| compound | symmetry | case | experimental value | method | mean atomic volume [Å³ per atom] |
|---|---|---|---|---|---|
| trirutile Bi$_{2}$MgO$_{6}$ | - | - | - | SevenNet-l3i5 (machine-learned potential) | 13.4 |
| Sn3Pb4Si3 | Cm | - | - | MACE-MPA-0 (machine-learned potential) | 32.4 |
| orthorhombic TiO$_{2}$ | Pnma, No. 62 | under biaxial strain of +1.5% in the (010) plane | unstrained TiO2 (P42/mnm): volume 10.39 Å³/atom (300 K, diffraction) | DFT (PBEsol) | 16.8 |
| hexagonal InV$_{4}$C$_{3}$ | P6$_{3}$/mmc, No. 194 | - | - | DFT (PBEsol) | 10.8 |
| CdZn3O4 | Cm | +1.2% biaxial strain in the (001) plane | - | PET-OMat-S (machine-learned potential) | 13.6 |
| orthorhombic AlIn$_{3}$P$_{3}$As | Amm2, No. 38 | P = 3 GPa | - | DFT (PBE) | 19.9 |
| tetragonal MoVC$_{2}$ | P4/mmm, No. 123 | under biaxial strain of +2.25% in the (110) plane | - | DFT (PBE) | 10.1 |
| monoclinic ZnSnCd$_{2}$O$_{4}$ | Pm, No. 6 | under biaxial strain of +1.2% in the (001) plane | - | PBE+D3(BJ) | 15.2 |
| orthorhombic WCrN$_{2}$ | Pmm2, No. 25 | -1% strain applied along the [010] axis | - | DFT (PBEsol) | 9.0 |
| orthorhombic K$_{2}$S$_{3}$ | Cmc2$_{1}$, No. 36 | - | volume 27.08 Å³/atom (diffraction) | PBE+D4 | 26.8 |
| orthorhombic PbRbI$_{2}$Br | Pmmm, No. 47 | P = 2 GPa | - | PET-MAD-S 1.6 (machine-learned potential) | 40.4 |
| TiPtSSe3 | P3m1 | - | - | r²SCAN+D3(BJ) | 21.3 |
| trigonal Ag$_{2}$LiNaTe$_{2}$ | P$\bar{3}$m1, No. 164 | - | - | PET-OMat-S (machine-learned potential) | 24.6 |
| HfZrMo4 | F-43m | - | - | DFT (PBEsol) | 17.7 |
| rock-salt InN | Fm-3m | - | InN (P63mc): volume 15.39 Å³/atom (diffraction) | MS2 | 12.5 |
| orthorhombic In$_{2}$Sr$_{4}$PN | Amm2, No. 38 | -1% strain applied along the [100] axis | - | PET-OMAD-S (machine-learned potential) | 28.9 |